Computed values

With DFT (PBEsol), we obtain for an isolated sheet of Al₄TeSeO₂ a maximum zone-centre vibrational frequency of the computational cell of 595.4 cm⁻¹.
Calculations on orthorhombic ordered Cd₀.₂₅Mg₀.₇₅S₀.₂₅Te₀.₇₅ in No. 25 with DFT (PBE) yield a VRH shear modulus G of 14.18 GPa, an E_Hill of 37.82 GPa, a ν_VRH of 0.334, an aggregate compressional wave velocity V_P of 3.796 km s⁻¹, an aggregate shear-wave velocity V_S of 1.895 km s⁻¹ and a Debye temperature from elastic constants of 200.3 K.
With rSCAN, we obtain for hexagonal ordered In₀.₅Ga₀.₅Se in No. 186 (remark: doubtful: it includes the strain energy of another functional's geometry) a formation energy of -0.64 eV per atom.
Calculations on Se substituting for As in GaAlNAs in P3m1 (1 in 9) with DFT (PBE) yield a mean density of states in a window of roughly ±0.4 eV centred on E_F of 0.115 states/eV per atom.
With DFT (PBE), we obtain for tetragonal ordered Cs₀.₅K₀.₅Cl in No. 123 a mean atomic volume of 33.3 A^3/atom.
With HSE06@PBE, we obtain for the (001) surface of Hf2S3O in P21 (13.1 Å film) a VBM depth below vacuum of 5.95 eV.
With rev-vdW-DF2, we obtain for trigonal Ni₂SbPS₆ in No. 157 a magnetic moment of 0.18 μ_B/atom.
Calculations on the (100) surface of LiAgF2 in Pmn21 (6.3 Å film) with DFT (PBEsol) yield a computed VBM–CBM gap of 1.77 eV.
Calculations on the (010) surface of triclinic LiBeBO₃ in No. 2 (4.0 Å thick film) with DFT (PBEsol) yield a surface energy γ of 1.32 J m-2.
With DFT (PBEsol), we obtain for Bi2P2Te3 in C2/m a lattice parameter a of 7.083 angstrom, a b of 4.105 angstrom, a unit cell dimension c of 13.18 angstrom, a volumetric mass density of 7.597 g cm⁻³, an average nearest-neighbor distance of 2.876 angstrom and a Te–neighbour distance averaged over the 3 closest atoms of 2.815 angstrom.
With r2SCAN meta-GGA, we obtain for triclinic ordered PbSe₀.₅Te₀.₅ in No. 1 a computed widest band gap in the vicinity of the Fermi level of 0.887 eV and a computed ε(lowest unoccupied) − ε(highest occupied) of 0.887 eV. When PbSe0.5Te0.5 (alloy, Fm-3m) is measured, the band gap is 0.3 eV (300 K, optical gap).
With DFT (PBEsol), we obtain for the (010) surface of monoclinic PbZnO₂ in No. 11 (16.5 Å thick film) (remark: doubtful: the cells may differ in a second way, such as a distortion that only some of them made, so their differences needn't come from the stated change) a computed VBM–CBM gap of 1.77 eV.